the (112̄0) trigonal Sc₂InN₃ surface (P3m1) (5.2 Å thick film) was studied in HSE06 hybrid DFT, where its computed direct gap Eg,dir equals 1.992 eV. the (110) tetragonal CuPN₂ surface (I4̄2d) (6.2 Å thick film) was studied in PBE+D3(BJ), where its CBM depth below vacuum equals 4.1 eV. Within DFT (PBEsol), tetragonal ZnMgF₄ (I4₁md) is found to have a bulk elastic modulus of 104 GPa. Measurements on bulk BAs (F-43m) find a smallest direct gap of 4.12 eV (298 K, ellipsometry). the (110) cubic BAs surface (15.2 Å thick film) was studied in HSE06@PBE, where its computed direct gap Eg,dir equals 2.291 eV. Experimentally, Mo (Im-3m) has a mean surface energy of 1.96 J/m² (solid-vapor, at the melting point). Within PW91, the (001) body-centered cubic Mo surface (6.3 Å thick film) (remark: doubtful: it includes the strain energy of another functional's geometry) is found to have a surface energy γ of 3.2 J m⁻². Within r2SCAN meta-GGA, neutral Ge on the Si site in monoclinic SiGe (C2/c) (periodic cell with 32 atoms) is found to have a DOS near EF (about ±0.4 eV) of 0.127 states/eV per atom. When bulk SnZnO3 (R3c) is measured, the band gap is 3.4 eV. Within DFT (PBE), the (112̄0) LiNbO3-type SnZnO₃ surface (8.0 Å thick film) is found to have a computed energy band gap of 0.9 eV. Within MEAM (force field), rhombohedral Cu₃Ni (R3̄m) is found to have an average volume per atom of 12 A^3/atom. Within r2SCAN+rVV10, an ultrathin sheet of monoclinic Pt₂SSe₃ (Pm) (2-layer-thick film) (remark: doubtful) is found to have an ionization potential of 5.2 eV. Within rev-vdW-DF2, a P-for-Te substitution in rhombohedral PtTe (R3̄m) (12.5% P doping, +1% biaxial strain in the (0001) plane) is found to have a DOS near EF (about ±0.4 eV) of 0.461 states/eV per atom. An Au-for-Cu substitution in tetragonal Fe₂CuO₄ (I4₁/amd) (1/4 substitution) was studied in DFT (PBEsol), where its substitution energy equals 2.7 eV. Within SevenNet-0 (machine-learned potential), orthorhombic Pt₂Ni₂FeY (Amm2) (remark: doubtful: the cell and its end members may not have kept one structure) is found to have an excess enthalpy over a mechanical mixture of P6̄m2 YFeNi₄ and P6̄m2 YFePt₄ of -65.57 meV per atom. Within r2SCAN meta-GGA, trigonal In₆AsP₂Sb₃ (P31m) is found to have a maximum zone-centre phonon frequency ω_max of the modelled cell of 300.2 cm^-1 and an excess enthalpy over a mechanical mixture of P3m1 In₂PSb and P3m1 In₂AsSb of -0.887 meV per atom. Within r2SCAN meta-GGA, a neutral vacant Na site in cubic KNaSbNbO₆ (F4̄3m) (periodic cell with 40 atoms) (remark: doubtful) is found to have a total magnetic moment per cell of 0.320 μ_B and a largest single-site spin moment (m_max) of 0.015 μ_B. Within DFT (PBE), rhombohedral Sn₂ZnAuMg₂ (R3m) is found to have a DOS near EF (about ±0.4 eV) of 0.286 states/eV per atom. When PtNa2C2 (P-3m1) is measured, a = 4.503, c = 5.205 Å (powder). trigonal PtNa₂C₂ (P3̄m1) was studied in r2SCAN meta-GGA, where its unit-cell parameter a equals 4.487 Å and its lattice parameter c equals 5.185 Å.